{"formula": "Ba4Cu3O6(CO3)", "sg": "R3m", "xc": "r2SCAN+U", "maximum local magnetic moment [μB]": 0.53, "magnetization [T]": 0.00, "ferromagnetic stabilization energy relative to the lowest competing magnetic order [meV per magnetic atom]": -145.9}
{"formula": "HfCuAu", "sg": "P4/nmm", "xc": "DFT (r2SCAN)", "remark": "the magnetic order is undecided", "maximum local magnetic moment [μB]": 0.09, "magnetization [T]": 0.05, "absolute DOS spin polarization at EF [%]": 19}
{"formula": "ScCr6Te8", "sg": "P-3m1", "xc": "r2SCAN+rVV10", "maximum local magnetic moment [μB]": 3.73, "magnetization [T]": 0.73, "absolute DOS spin polarization at EF [%]": 100, "ferromagnetic stabilization energy relative to the lowest competing magnetic order [meV per magnetic atom]": 69}
{"formula": "mullite-type Bi2Fe4O9", "xc": "hybrid DFT (HSE06)", "maximum local magnetic moment [μB]": 3.99, "magnetization [T]": 0.00, "ferromagnetic stabilization energy relative to the lowest competing magnetic order [meV per magnetic atom]": -186, "experimental value": "ordered moment = 3.52 μB (single crystal, for Fe, 15 K, single-crystal neutron diffraction)"}
{"formula": "Lu2PaNpO8", "sg": "I-4m2", "xc": "hybrid DFT (HSE06)", "remark": "the magnetic order is undecided", "maximum local magnetic moment [μB]": 1.87, "magnetization [T]": 0.16, "ferromagnetic stabilization energy relative to the lowest competing magnetic order [meV per magnetic atom]": 0.0}
{"formula": "MgCoGa2", "sg": "I4/mmm", "xc": "DFT (r2SCAN)", "maximum local magnetic moment [μB]": 1.23, "magnetization [T]": 0.00, "absolute DOS spin polarization at EF [%]": 0.00, "ferromagnetic stabilization energy relative to the lowest competing magnetic order [meV per magnetic atom]": -30.7}
{"formula": "CoNi3H4", "sg": "Pm-3m", "xc": "DFT (r2SCAN)", "maximum local magnetic moment [μB]": 1.56, "magnetization [T]": 0.00, "absolute DOS spin polarization at EF [%]": 0.00, "ferromagnetic stabilization energy relative to the lowest competing magnetic order [meV per magnetic atom]": -33}
{"formula": "Co3SeS5", "sg": "P21", "xc": "DFT (r2SCAN)", "maximum local magnetic moment [μB]": 1.18, "magnetization [T]": 0.26, "absolute DOS spin polarization at EF [%]": 100, "ferromagnetic stabilization energy relative to the lowest competing magnetic order [meV per magnetic atom]": 33}